{"compound": "PbLi₂O₂", "space_group": "P-1, No. 2", "method": "HSEsol", "net spin moment [μB/atom]": 0.0}
{"compound": "Al₂OsRu₂Ti", "space_group": "Pmma, No. 51", "method": "DFT-r2SCAN", "density [g cm⁻³]": 9.95, "energy relative to competing phases [meV/atom]": 9, "cohesive energy [eV per atom]": 6.17, "density of states at the Fermi energy [per eV per atom]": 0.69}
{"compound": "calcium titanate-type Al₂MgO₄", "method": "DFT-r2SCAN", "cell volume per atom [Å³/atom]": 9, "observed": "Al2MgO4 (Fd-3m): volume = 9.42 Å³/atom (diffraction)"}
{"compound": "Zr₃Si(3 1 0) surface", "space_group": "P4₂/n, No. 86", "method": "DFT-r2SCAN", "work function [eV]": 3.4}
{"compound": "HfZr2CTe", "space_group": "Pnma", "method": "DFT-r2SCAN", "B0 [GPa]": 148}
{"compound": "TaHfAlN₄(1 0 -1) surface", "space_group": "P2₁/c, No. 14", "method": "DFT-r2SCAN", "surface energy per unit area [J m⁻²]": 1.7}
{"compound": "V₂La₂NaKO₈", "space_group": "P2₁/m, No. 11", "method": "DFT-r2SCAN", "density [g cm⁻³]": 5.07, "energy relative to competing phases [meV/atom]": 42, "cohesive energy [eV per atom]": 5.95}
{"compound": "Cu2ReCl6", "space_group": "R-3", "method": "r2SCAN+rVV10", "maximum on-site magnetic moment [μB]": 1.71, "μ0M [T]": 0.00, "energetic preference for ferromagnetism over the lowest-lying alternative ordering [meV per magnetic atom]": -25}